Simulation summary

C15 LaNi2 (Fd-3m) by HSEsol => mean atomic volume 15.7 Å³ per atom [measured: volume = 15.86 Å³/atom (diffraction)]
Ba6NiZn (P-31c) by r2SCAN => mean atomic volume 51.9 Å³ per atom
Pt4Cu5Al3 (P3m1) by r2SCAN => mean atomic volume 13.5 Å³ per atom
NbAlCo (P63/mmc) by r2SCAN+rVV10 => mean atomic volume 14.0 Å³ per atom
Mn4Fe8CoNi (C2) by PBEsol (remark: doubtful) => mean atomic volume 10.3 Å³ per atom
SiGe2P4 (P2_1/m) by PET-OMat-S (machine-learned potential) => mean atomic volume 23.3 Å³ per atom
Ti5Pt4NiGe5 (R3m), at 6 GPa by r2SCAN => mean atomic volume 16.5 Å³ per atom
CoPd2PtTe6 (R-3), at 1.5 GPa by HSE06 => mean atomic volume 22.4 Å³ per atom